| Compound | Space group | System | lab value | Method | Result |
|---|---|---|---|---|---|
| GePdTi | No. 216 | - | - | r2SCAN | directionally averaged hole effective mass (harmonic mean) 0.769 m0 |
| Mg3Se5TeZn3 | No. 156 | - | - | r2SCAN0 | theoretical band gap 2.54 eV |
| MoSi2Ti | No. 25 | - | - | PET-OMAD-S (machine-learned potential) | incompressibility 172 GPa |
| Ti2W | No. 63 | - | - | PBEsol | E_form 0.11 eV per atom |
| Al4CuRu3 | No. 123 | - | - | r2SCAN+SOC | mean atomic volume 13.2 Å³/atom |
| infinite-layer CaCuO2 | - | +1.6% biaxial strain parallel to (110) | - | PBEsol | mean atomic volume 11.8 Å³/atom |
| NbPtRhRu | No. 47 | same cell size and shape as MoRuRhPt | - | PBEsol | resistivity ρ at 300 K 8.2 μΩ cm |
| AgCu2Pd3 | No. 164 | - | - | SevenNet-0 (machine-learned potential) | Hill shear modulus 20.66 GPa; modulus of elasticity (Hill average) 59.14 GPa; highest phonon frequency at q = 0 for the cell used in the calculation 204.4 cm⁻¹; mixing enthalpy with respect to Pm-3m PdCu and Pm-3m PdAg 37.67 meV atom⁻¹; Voigt-Reuss-Hill Poisson ratio ν_VRH 0.431; longitudinal sound speed in the polycrystalline material 4.070 km/s |
| AlB3N4 | No. 215 | uniaxial [110] strain of -0.5% | - | DD-RSH-CAM | theoretical band gap 5.78 eV |
| AlCu2Ir | No. 216 | - | - | r2SCAN | density ρ 11.26 g/cm^3; average nearest-neighbour interatomic distance 2.550 angstrom; lattice parameter along the a axis 5.890 angstrom; mean bond length between the Ir site and its 8 nearest neighbours 2.550 angstrom |
| CdPb3STe3 | No. 160 | - | - | PBEsol | elastic stiffness c13 40.25 GPa; elastic stiffness c33 68.90 GPa; elastic stiffness c44 25.37 GPa; Voigt-Reuss-Hill Poisson ratio ν_VRH 0.323; longitudinal sound speed in the polycrystalline material 3.124 km/s; isotropic aggregate VS 1.598 km/s |
| scheelite-type calcium molybdate | No. 88 | -1% biaxial strain parallel to (001) | unstrained CaMoO4 (I41/a): band gap = 3.87 eV (powder, optical band gap) | PBEsol | theoretical minimum direct band gap 3.374 eV |